crystal, space group, system, functional, remark, result, experiment
BaP4Te2, Pnma, -, r2SCAN and r2SCAN+rVV10, -, static dielectric constant 14.7, -
O1-NiO2, P-3m1, at 300 K, r2SCAN+U+rVV10, -, percentage ratio of third-order to harmonic forces under classical thermal sampling 11; four-phonon scattering as a percentage of all scattering of heat-carrying phonons 3; percentage of lattice thermal conductivity from wave-like tunnelling 0.00, -
SbSeS5, P1, -, r2SCAN+rVV10 and r2SCAN, signs depend on the cell's orientation, e31 coefficient -0.13 C/m2; e32 coefficient -0.13 C/m2; e33 coefficient -0.17 C/m2; e34 coefficient -0.07 C/m2; e35 coefficient 0.08 C/m2; e36 coefficient 0.02 C/m2, -
PdSe2O5, C2/c, -, r2SCAN and r2SCAN+rVV10, -, highest polar longitudinal optical phonon frequency 841 cm⁻¹, -
NH6InP2O6, P63mc, n-type carriers, HSE06 + spin-orbit coupling, -, maximum power factor per unit relaxation time (PF/τ) for Seebeck magnitudes ≥ 100 μV/K at 300 K 4.3 ×10¹⁰ W/(m K² s), -
Ta3AlC2, P63/mmc, at 600 K, DFT (r2SCAN), "metallic, and in good metals electrons carry most of the heat; by r2SCAN, their part is 28 W/(m K) at 300 K; the lattice part leaves out scattering by electrons, so may be too high", κ_lat 18 W/mK; κ_lat without phonon-isotope scattering 18 W/mK; lattice thermal conductivity at a grain size of 100 nm 11 W/mK; lattice thermal diffusivity α_L 6.0 mm²/s; isochoric volumetric heat capacity 2.91 MJ/(m³ K); heat-capacity-weighted anharmonic phonon linewidth as a percentage of frequency 0.67, -
ThP2S6, P42/m, temp. 600 K, r2SCAN+rVV10, -, frequency at which the normalised accumulated lattice thermal conductivity for 100 nm crystallites reaches 50% 32 cm⁻¹; frequency at which the normalised accumulated lattice thermal conductivity for 100 nm crystallites reaches 90% 146 cm⁻¹, -
Bi2EuO4I, P4/mmm, -, DFT (r2SCAN), -, d_NN(Bi–O) 2.24 angstrom; d_NN(Eu–O) 2.43 angstrom; d_NN(Bi–I) 3.65 angstrom, -
Ga4CdAs4Se, R3m, temp. 300 K, DFT (r2SCAN), -, lattice contribution to the thermal conductivity parallel to a 14 W/mK; b-axis lattice thermal conductivity 14 W/mK; lattice thermal conductivity along the c axis 5.9 W/mK, -
AuBaSe3, P21/m, positive charge carriers (holes), r2SCAN + spin-orbit coupling, "The undoped crystal's own electrons and holes change the coefficient by 10 μV/K or more up to 10²¹ per cm³ at 300 K, up to 10²¹ at 600 K and up to 10²¹ at 900 K, and the second set's often at heavier doping and lower temperature too. Those values, of which some even have their sign reversed, hang on the overlap, and on giving electrons and holes the same relaxation time. r2SCAN can close a real gap. HSE06 gives these bands no gap", "S (600 K, doping 1e+18 cm⁻³) 1 μV/K; S (600 K, doping 1e+19 cm⁻³) 1 μV/K; S (600 K, doping 1e+20 cm⁻³) 0 μV/K; S (600 K, doping 1e+21 cm⁻³) -10 μV/K", -
V2Mg2BaO8, I41/acd, temp. 600 K, DFT (r2SCAN), -, ω at 50% κ_ph accumulation 55 cm⁻¹; ω at 90% κ_ph accumulation 282 cm⁻¹, -
monticellite (calcium magnesium orthosilicate), -, temp. 300 K, DFT (r2SCAN), -, lattice contribution to the thermal conductivity parallel to a 5.1 W/mK; b-axis lattice thermal conductivity 7.7 W/mK; lattice thermal conductivity along the c axis 7.7 W/mK, "thermal conductivity = 3.31 W/(m K) (polycrystal, 98.3% dense, 308 K, steady state on a machined disk), thermal conductivity = 3.19 W/(m K) (monticellite, 298 K)"
TiPb4O6, Cc, positive charge carriers (holes), HSE06 + spin-orbit coupling, -, "S (300 K, doping 1e+18 cm⁻³) 661 μV/K; S (300 K, doping 1e+19 cm⁻³) 463 μV/K; S (300 K, doping 1e+20 cm⁻³) 270 μV/K; S (300 K, doping 1e+21 cm⁻³) 88 μV/K", -
Ni3CdCs4F12, R-3m, -, r2SCAN+U and HSE06, -, highest polar longitudinal optical phonon frequency 464 cm⁻¹, -
cubic magnesium nitride, -, temp. 300 K, DFT (r2SCAN), -, frequency at which the normalised accumulated lattice thermal conductivity for 100 nm crystallites reaches 50% 125 cm⁻¹; frequency at which the normalised accumulated lattice thermal conductivity for 100 nm crystallites reaches 90% 270 cm⁻¹, -
carbon oxysulfide (COS), R3m, -, r2SCAN+rVV10 and r2SCAN, -, elastic modulus c11 12.8 GPa; elastic modulus c12 5.5 GPa; elastic modulus c13 1.0 GPa; elastic modulus c33 33.2 GPa; elastic modulus c44 2.5 GPa; elastic modulus c14 -0.5 GPa, -
Ca3V2O3S4, P63, -, DFT (r2SCAN), -, average on-site IFC (Ca) 74 N/m; average on-site IFC (V) 430 N/m; average on-site IFC (O) 231 N/m; average on-site IFC (S) 111 N/m, -
PtBaGeO6, P312, -, DFT (r2SCAN), -, mean phonon frequency ⟨ω⟩ for Ba atoms 87 cm⁻¹; mean phonon frequency ⟨ω⟩ for Pt atoms 197 cm⁻¹; mean phonon frequency ⟨ω⟩ for Ge atoms 242 cm⁻¹; mean phonon frequency ⟨ω⟩ for O atoms 441 cm⁻¹, -
AlZnON, Pca21, -, DFT (r2SCAN), -, refractive index n_a (E ∥ a) 2.020; n (E ∥ b) 2.020; refractive index for light polarized along the c axis 2.039, -
AuInSnS3, Cmcm, holes, HSE06 + spin-orbit coupling, -, "S (600 K, doping 1e+18 cm⁻³) 554 μV/K; S (600 K, doping 1e+19 cm⁻³) 357 μV/K; S (600 K, doping 1e+20 cm⁻³) 170 μV/K; S (600 K, doping 1e+21 cm⁻³) 55 μV/K", -
ZnCdMg14O16, Pmmm, temp. 300 K, DFT (r2SCAN), -, frequency at which the normalised accumulated lattice thermal conductivity for 100 nm crystallites reaches 50% 156 cm⁻¹; frequency at which the normalised accumulated lattice thermal conductivity for 100 nm crystallites reaches 90% 354 cm⁻¹, -
kesterite ZnAg2SiSe4, -, -, DFT (r2SCAN), -, fixed-lattice dE_CBM/dT at 300 K -0.11 meV/K; zero-point shift ΔE_CBM excluding lattice expansion -24 meV; conduction band edge shift at 300 K (fixed lattice) -47 meV, -
Ba3MgRhO6, R-3c, -, DFT (r2SCAN), "may be too low, without LO-TO splitting", max. phonon frequency 600 cm⁻¹, -
HfIn2S3, P21/m, positive charge carriers (holes), HSE06 + spin-orbit coupling, -, "S (900 K, doping 1e+18 cm⁻³) -30 μV/K; S (900 K, doping 1e+19 cm⁻³) -6 μV/K; S (900 K, doping 1e+20 cm⁻³) 116 μV/K", -
ilmenite-type MgSnO3, R-3, at 300 K, DFT (r2SCAN), -, ω at 50% κ_ph accumulation 70 cm⁻¹; ω at 90% κ_ph accumulation 216 cm⁻¹, -
MgS, R3m, -, DFT (r2SCAN), -, average on-site IFC (Mg) 113 N/m; average on-site IFC (S) 127 N/m, -
ScPSe2S2, P-1, -, r2SCAN and r2SCAN+rVV10, -, ion-clamped dielectric constant 6.25; ε_ionic 3.18; refraction index 2.50; optical birefringence 0.478; below-bandgap Fresnel reflectance 0.184; α_e 21.6 Å³ per formula unit, -
pyrochlore lutetium pyrogermanate, Fd-3m, n-type carriers, HSE06 + spin-orbit coupling, -, maximum PF/τ at 300 K 2.4 ×10¹⁰ W/(m K² s); maximum PF/τ at 600 K 6.5 ×10¹⁰ W/(m K² s); maximum PF/τ at 900 K 12 ×10¹⁰ W/(m K² s), -
AgRb2Cl3, Pnma, -, r2SCAN+rVV10, -, "single-axis rms displacement u_rms (Rb, 298 K) 0.156 angstrom; single-axis rms displacement u_rms (Ag, 298 K) 0.179 angstrom; single-axis rms displacement u_rms (Cl, 298 K) 0.160 angstrom", -
MoAl2Sr3O9, P-3m1, positive charge carriers (holes), HSE06 + spin-orbit coupling, -, maximum PF/τ at 300 K 22 ×10¹⁰ W/(m K² s); maximum PF/τ at 600 K 54 ×10¹⁰ W/(m K² s); maximum PF/τ at 900 K 73 ×10¹⁰ W/(m K² s), -
YbKSiS4, P21, temp. 600 K, DFT (r2SCAN), -, ω at 50% κ_ph accumulation 31 cm⁻¹; ω at 90% κ_ph accumulation 62 cm⁻¹, -
Ag2BaSiSe2S2, C2, positive charge carriers (holes), HSE06 + spin-orbit coupling, -, "S (300 K, doping 1e+18 cm⁻³) 379 μV/K; S (300 K, doping 1e+19 cm⁻³) 191 μV/K; S (300 K, doping 1e+20 cm⁻³) 58 μV/K", -